DFT results

formula	space group	experimental value	theory	result
BaIn2O4	No. 14	-	rev-vdW-DF2	lattice constant a 10.450 Å; lattice constant b 5.875 Å; lattice constant c 14.517 Å; cell angle β 109.86 degrees
LiGaS2	Pna21	a = 6.513, b = 7.863, c = 6.218 Å (orthorhombic Pna21, single crystal, X-ray diffraction, on the paper's own axes)	optB86b-vdW	lattice constant a 6.543 Å; lattice constant b 7.851 Å; lattice constant c 6.254 Å
H4B2O4	No. 14	-	PBE+D3	lattice constant a 7.523 Å; lattice constant b 7.620 Å; lattice constant c 7.196 Å; cell angle β 117.69 degrees
CsCl-type TlBr	-	a = 3.97 Å (CsCl type, 298 K)	B3LYP	lattice constant a 4.143 Å
RbFeMo2O8	No. 164	a = 5.69, c = 7.48 Å	rVV10	lattice constant a 5.751 Å; lattice constant c 7.359 Å
K3SmGa3B12S12I	No. 182	a = 12.921, c = 9.318 Å (293 K, diffraction)	PBEsol	lattice constant a 12.935 Å; lattice constant c 9.156 Å
BiPS4	Ibca	a = 10.601, b = 11.112, c = 19.661 Å (diffraction, on the paper's own axes)	vdW-DF2	lattice constant a 11.568 Å; lattice constant b 10.915 Å; lattice constant c 20.487 Å
spinel ZnCr2Se4	-	a = 10.443 Å (cubic)	r2SCAN0	lattice constant a 10.526 Å